crystal; space group; case; method; remark; result; experimental value
orthorhombic PtNiSi2(100) slab; Pmn21; thickness t = 3.5 Å; GGA-PBE; -; density of states within about 0.2 eV of the Fermi level 0.605 states/eV per atom; -
tetragonal In3P2As(100) slab; I4/mmm; thickness t = 7.8 Å; LDA; doubtful; density of states within about 0.2 eV of the Fermi level 0.398 states/eV per atom; -
NaSn2As2; R-3m; -; GGA-PBE; -; density of states within about 0.2 eV of the Fermi level 0.328 states/eV per atom; -
C54 TiGe2(100) slab; -; thickness t = 5.0 Å; GGA-PBEsol; -; density of states within about 0.2 eV of the Fermi level 0.706 states/eV per atom; -
rutile VO2(100) slab; P42/mnm; thickness t = 4.5 Å; RPBE; -; "density of states within about 0.2 eV of the Fermi level 0.377 states/eV per atom; spin polarisation near the Fermi level 99.97 %; largest spin moment on one atom 1.037 μB"; -
IrPt; -; slab cut parallel to the (010) plane, t ≈ 8 Å, outermost Ir atoms replaced with Co; LDA (VWN); -; "density of states within about 0.2 eV of the Fermi level 1.556 states/eV per atom; spin polarisation near the Fermi level -17.27 %; largest spin moment on one atom 1.822 μB"; -
cubic Ni2ZnCu(110) slab; Fm-3m; thickness t = 8.0 Å; LDA; doubtful; density of states within about 0.2 eV of the Fermi level 0.544 states/eV per atom; -
NiFe; -; slab cut parallel to the (110) plane, thickness ≈ 10 Å; GGA-PBE; -; "density of states within about 0.2 eV of the Fermi level 0.851 states/eV per atom; largest spin moment on one atom 2.885 μB"; -
In2Al5; R-3m; (11-20) surface, 6.2 Å film; GGA-PBE; doubtful; density of states within about 0.2 eV of the Fermi level 0.393 states/eV per atom; -
monoclinic WMo6(001) slab; C2/m; thickness t = 10.4 Å; r²SCAN; -; density of states within about 0.2 eV of the Fermi level 0.865 states/eV per atom; -
orthorhombic TiVSi4(110) slab; F222; thickness t = 6.1 Å; GGA-PBE; -; density of states within about 0.2 eV of the Fermi level 0.886 states/eV per atom; -
rhombohedral Sc2SeTe2; R-3m; atomically thin sheet, 3L; PBE+D3(BJ); -; density of states within about 0.2 eV of the Fermi level 0.108 states/eV per atom; -
FeAs2; -; slab cut parallel to the (100) plane, t ≈ 10 Å, outermost As atoms replaced with Bi; r²SCAN; -; "density of states within about 0.2 eV of the Fermi level 0.570 states/eV per atom; spin polarisation near the Fermi level -16.88 %; largest spin moment on one atom 2.362 μB"; -
rhombohedral ReSSe; R3m; atomically thin sheet, 5L; LDA+SOC; -; density of states within about 0.2 eV of the Fermi level 0.689 states/eV per atom; -
Co3Ge2; P-6m2; -; r²SCAN+rVV10; -; "density of states within about 0.2 eV of the Fermi level 0.723 states/eV per atom; spin polarisation near the Fermi level -42.22 %; largest spin moment on one atom 1.216 μB"; -
rhombohedral ReSTe; R3m; atomically thin sheet, 2L; GGA-PBEsol; -; density of states within about 0.2 eV of the Fermi level 0.799 states/eV per atom; -
cubic LaB6(111) slab; Pm-3m; thickness t = 11.9 Å; LDA; -; density of states within about 0.2 eV of the Fermi level 0.125 states/eV per atom; -
hexagonal MoRu(11-20) slab; P-6m2; thickness t = 8.2 Å; GGA-PBE; -; density of states within about 0.2 eV of the Fermi level 0.949 states/eV per atom; -
cubic Fe3Ge; Pm-3m; -; LDA; -; "density of states within about 0.2 eV of the Fermi level 0.866 states/eV per atom; mean Fermi velocity 2.228 10⁵ m/s; spin polarisation near the Fermi level -66.43 %; largest spin moment on one atom 2.075 μB"; ordered moment 2.2 μB (for Fe, magnetization and Mossbauer spectroscopy)
Td-WTe2; -; atomically thin sheet, 1L; PW91; -; density of states within about 0.2 eV of the Fermi level 0.170 states/eV per atom; -
monoclinic FeCo4(100) slab; C2/m; thickness t = 7.1 Å; GGA-PBEsol; -; "density of states within about 0.2 eV of the Fermi level 0.998 states/eV per atom; spin polarisation near the Fermi level -62.64 %; largest spin moment on one atom 2.595 μB"; -
NbSe2; P63/mmc; sheet, 1 layer; r²SCAN; -; density of states within about 0.2 eV of the Fermi level 0.870 states/eV per atom; -
Co2GaSn; P4/mmm; (110) surface, 6.4 Å film; GGA-PBE; -; "density of states within about 0.2 eV of the Fermi level 0.897 states/eV per atom; spin polarisation near the Fermi level -11.11 %; largest spin moment on one atom 0.474 μB"; -
hexagonal Ru3Cu(11-20) slab; P-6m2; thickness t = 5.4 Å; GGA-PBE; -; density of states within about 0.2 eV of the Fermi level 1.406 states/eV per atom; -